With DFT (r2SCAN), we obtain for orthorhombic La₅CoAl₂ [Pbam] an average volume per atom of 29.9 Å³/atom.

Calculations on trigonal Na₃Tl(TeO₃)₂ [P3̄] with DFT (r2SCAN) yield an EFG Vzz (Tl) of -11.9 ×10²¹ V/m², an asymmetry parameter of the electric field gradient at Tl of 0.00, an EFG Vzz (Te) of -40.3 ×10²¹ V/m², an asymmetry parameter of the electric field gradient at Te of 0.00, an EFG Vzz (O) of 10.4 ×10²¹ V/m² and an asymmetry parameter of the electric field gradient at O of 0.03.

Calculations on C24H32Cl2N8O2Pt [P-1] with r2SCAN+rVV10 yield an electron density-of-states effective mass of 3.5 m₀, an effective conduction band density of states (300 K) of 1.7e+20 cm⁻³, a splitting between the lowest and second-lowest conduction bands of 0.28 eV, a valence-band hole effective mass of 16 m₀, a density of states effective mass of holes of 8.3 m₀ and an effective DOS Nv (T = 300 K) of 6e+20 cm⁻³.

With DFT (r2SCAN), we obtain for UPt3 [P63/mmc] a plasma frequency of 2.92 eV, a vF,rms of 2.27 ×10⁵ m/s, a ρλ of 16.5 ×10⁻¹⁶ Ω m², a ħω_p,min of 2.44 eV, a maximum plasma frequency of 3.70 eV and a resistivity × MFP along the best axis of 11.9 ×10⁻¹⁶ Ω m². In experiments on it, the plasma energy is 2.6 eV (polycrystal, 1.2 K).

Calculations on monoclinic Na₃Pb₂NbS₆ [C2/m] with DFT (r2SCAN) yield an E above hull of 18 meV atom⁻¹, an E_coh per atom of 3.84 eV/atom, a density ρ of 4.65 g/cm³ and a formation energy E_f calculated with spin–orbit coupling (SOC) of -1.046 eV/atom.

Calculations on monoclinic Al₂S₂IBr [Cm] with r2SCAN+rVV10 yield an absolute value of the nuclear quadrupole coupling constant of bromine of 238 MHz and a maximum bromine nuclear quadrupole resonance (NQR) frequency of 120 MHz.

Calculations on orthorhombic TiTa₅W₆ [Immm] with DFT (r2SCAN) (remark: metallic, and in good metals electrons carry most of the heat) yield a B/G of 3.50, a longitudinal speed of sound of 4.47 km s⁻¹, a transverse speed of sound of 2.03 km s⁻¹, an average sound velocity of 2.29 km s⁻¹, a T_Debye of 267 K and a κph,min of 0.73 W/mK.

Calculations on CuPt-ordered InAs₀.₅P₀.₅ with r2SCAN+rVV10 yield a CBM effective mass of 0.05 m₀.

With r2SCAN+U, we obtain for rhombohedral ThPuBr₆ [R3̄] an energy separation between the spin-up and spin-down valence band maxima of 3.73 eV and an energy of the other spin channel's band edge above the conduction band minimum of 0.07 eV.

With r2SCAN+rVV10, we obtain for tetragonal Tl₄PoBr₂ [I4̄2d] an occupation n_6s per Tl atom of 1.9, a DOS-weighted average of E − E_VBM over occupied Tl 6s states of -4.92 eV, an occupation n_6p per Tl atom of 1.0, an occupation n_6p per Po atom of 4.3, a DOS-weighted average of E − E_VBM over occupied Po 6p states of -1.33 eV and an occupation n_4p per Br atom of 5.3.

Calculations on tetragonal Mn₃Ni₁₂Sn [P4/mmm] with r2SCAN + spin-orbit coupling yield a spin contribution to the magnetization of 1.09 T.

With DFT (r2SCAN), we obtain for hexagonal Sc₃ZnO [P6₃/m] (remark: metallic, and in good metals electrons carry most of the heat) a B/G of 1.74, a longitudinal speed of sound of 6.22 km s⁻¹, a transverse speed of sound of 3.55 km s⁻¹, an average sound velocity of 3.94 km s⁻¹, a T_Debye of 459 K and a κph,min of 1.1 W/mK.